compound  symmetry  system  functional  remark  result  measured
(0001) trigonal Co2Ru surface  P-3m1  6.2 Å slab  PBE  -  theoretical bandgap 0.00 eV  -
orthorhombic N2Sr2Zn  Fmmm  -  PBEsol  doubtful: it relaxed to a cell whose proportions differ from the given one's by over 8%  orientationally averaged electronic relative permittivity εr,∞ 6.458; direction-averaged n(0) 2.541  -
(110) beta-YDS surface  -  16.3 Å slab  HSE06@PBE  -  theoretical bandgap 5.89 eV  -
GeSb2SeTe3  -  neutral Te-on-Se antisite in a sheet, 28-atom cell, from the pure elements  PBE  doubtful: it includes the strain energy of another functional's geometry  E_f 0.24 eV  -
monteponite (cadmium(II) oxide)  -  (001)-oriented surface, 14.1 Å slab  PBE  -  density of states N(E) averaged over approximately EF ± 0.2 eV 0.048 states/eV per atom  -
awaruite (FeNi3)  -  (111)-oriented surface, 8.2 Å slab  vdW-DF-C09  -  work function 5.05 eV  -
cubic niobium(IV) carbide  F-43m  -  PBE  -  average volume per atom 14.1 Å^3/atom  NbC (Fm-3m): volume = 11.16 Å³/atom (diffraction)
NiAs-type nickel monoantimonide  -  -  PBE  -  cell parameter a 3.970 angstrom; length of lattice vector c 5.167 angstrom; crystal density 8.498 g/cm^3; mean distance to the closest neighbouring atom 2.607 angstrom; shortest interatomic distance 2.583 angstrom  a = 3.946, c = 5.148 Å (breithauptite), density = 8.74 g/cm³ (breithauptite, X-ray density)